Computed values

RuAl<sub>2</sub>B<sub>6</sub> [R-3m]
functional: MACE-MPA-0 (machine-learned potential)
remark: without LO-TO splitting
highest zone-center phonon: 706 cm⁻¹

NaCaLaCl<sub>6</sub> [P312]
functional: GGA-PBEsol
hole mass (harmonic mean over directions): 1.477 m_e

6H-SiC, +1.5% biaxial strain parallel to (0001)
functional: HSE06@PBE
theoretical band gap: 2.89 eV
experimental value: unstrained SiC (6H, P63mc): band gap 3.03 eV

Ba2YTaO6 [Fm-3m]
functional: PET-MAD-S 1.6 (machine-learned potential)
longitudinal speed of sound in a polycrystal: 5.963 km/s
transverse speed of sound in a polycrystal: 3.432 km/s
elastic Debye temperature: 458.9 K

Ca<sub>5</sub>OSe<sub>4</sub> [I4/mmm], at p = 8 GPa
functional: GGA-PBEsol
lattice constant a: 3.908 Å
lattice constant c: 27.11 Å
density: 4.270 g/cm³
mean distance to the nearest neighbour: 2.599 Å
shortest distance from Se to its first shell of neighbours: 2.662 Å
longest distance from Se to its first shell of neighbours: 2.962 Å

KAu<sub>4</sub>In<sub>6</sub> [P-6m2]
functional: r²SCAN
lattice constant a: 8.212 Å
lattice constant c: 4.389 Å
density: 9.821 g/cm³
mean distance to the nearest neighbour: 2.909 Å
experimental value: a = 8.058, c = 4.441 Å (293 K, diffraction)

Sc<sub>4</sub>In<sub>3</sub>YN<sub>8</sub> [Pm], +1.6% (001) biaxial strain, out-of-plane dimension fixed
functional: GGA-PBEsol
energy relative to the unstrained cell: 8.594 meV/atom
mean in-plane stress, positive in tension: 7.148 GPa

KMn<sub>2</sub>O<sub>3</sub> [R-3m]
functional: r²SCAN
magnetic moment: 1.30 μB per atom